## HfNbS$_4$, neutral missing Hf atom in a sheet, in-plane strain ε$_{xx}$ = ε$_{yy}$ = +1%, 36 atoms per cell
DFT (LDA) results
work function Φ: 5.85 eV

## tetragonal ordered Sc$_{0.5}$In$_{0.5}$N in P4/mmm, (110) surface, film thickness 6.8 Å
DFT (PBE) results
work function Φ: 3.79 eV

## trigonal InBPSb in P3m1, (11$\bar{2}$0) surface, film thickness 7.8 Å
DFT (r2SCAN) results
remark: doubtful: it includes the strain energy of another functional's geometry
surface energy σ: 0.49 J m⁻²

## mitrofanovite Pt$_3$Te$_4$, neutral missing Pt atom (next to 6 Te), Te-rich limit, 28-atom supercell
r2SCAN+SOC results
remark: doubtful: it includes the strain energy of another functional's geometry
energy of formation: 1.95 eV

## BaSrHf2O6 in Amm2
MACE-MPA-0 (machine-learned potential) results
bulk modulus K: 147 GPa

## monoclinic ordered Hf$_{0.5}$Zr$_{0.5}$SeTe in P2/m, neutral missing Se atom, supercell size: 24 atoms, reference: pure elements
DFT (PBEsol) results
energy of formation: 2.86 eV

## TiAg in C2/m
EAM (force field) results
V/N: 17.7 Å³ per atom
experiment: TiAg (P4/mmm): volume = 17.17 Å³/atom (diffraction)

## zinc blende InSb in F$\bar{4}$3m, (110) surface, film thickness 14.1 Å
DFT (r2SCAN) results
E$_{vac}$ − E$_{CBM}$: 4.07 eV
experiment: electron affinity = 4.59 eV (single crystal, (110) face, photoelectric threshold minus gap)

## Pb2CGe in R3m, (11-20) surface, 8.2 Å film
DFT (PBE) results
remark: doubtful: the cells may differ in a second way, such as a distortion that only some of them made, so their differences needn't come from the stated change
⟨d$_{NN}$⟩: 2.301 Å
geometric slab thickness excluding atomic radii: 6.115 Å
closest atom–atom distance: 1.924 Å

## rhombohedral MgSiN$_2$ in R$\bar{3}$m, (10$\bar{1}$0) surface, film thickness 4.9 Å
DFT (PBEsol) results
work function Φ: 2.88 eV

## wurtzite AlN in P6$_3$mc
HSEsol results
computed largest gap near E$_F$: 5.336 eV
computed energy separation between the highest filled and lowest empty states: 5.336 eV
experiment: band gap = 6.2 eV (2H, 300 K)

## tetragonal LaAuAl$_3$ in I4mm, Al-site Si (4-fold site), 1 out of 15
DFT (PBEsol) results
cell parameter a: 4.334 Å
unit-cell parameter c: 10.79 Å
average distance from the dopant site to its 4 nearest neighbors: 2.568 Å
change in cell volume per atom: -0.808 %